HSEsol gives CrAs (space group Pnma) a local spin moment on Cr of 3.01 Bohr magnetons and a local spin moment on As of 0.00 Bohr magnetons. In experiments on it, the ordered moment is 1.7 μB (orthorhombic MnP-type, powder, for Cr, neutron diffraction).

PBE0 gives hexagonal CrH (space group P6₃/mmc) a local spin moment on Cr of 3.08 Bohr magnetons.